First-principles data

Compound & Symmetry & Case & Theory & Remark & V/N [A^3/atom] & experimental value \\
\hline
Nd$_2$NiO$_4$ & I4/mmm & at 3 gigapascals & SevenNet-l3i5 (machine-learned potential) & not the ground state & 12.9 & Nd2NiO4 (I4/mmm) at ambient pressure: volume 12.96 Å³/atom (diffraction) \\
Ba$_2$TiZrO$_6$ & Fm$\bar{3}$m & - & PBE & - & 14.0 & - \\
PrYAl$_4$ & F$\bar{4}$3m & - & PBE & - & 20.9 & - \\
PbHf3Se8 & Cmmm & -1.5% uniaxial strain along [010] & PBEsol & - & 26.5 & - \\
Cu$_2$IrGa & Fm$\bar{3}$m & at 15 gigapascals & PBEsol & - & 12.1 & - \\
ordered Zr$_{0.5}$Ti$_{0.5}$N & R$\bar{3}$m & - & PBE & - & 10.9 & - \\
NbRu & P4/mmm & at 15 gigapascals & PET-OMat-S (machine-learned potential) & - & 15.2 & NbRu (P4/mmm) at ambient pressure: volume 15.88 Å³/atom (diffraction) \\
beta-Sb$_2$Te$_3$ & - & - & PET-OMat-S+D3(BJ) (machine-learned potential) & - & 31.1 & Sb2Te3 (R-3m): volume 31.24 Å³/atom (diffraction) \\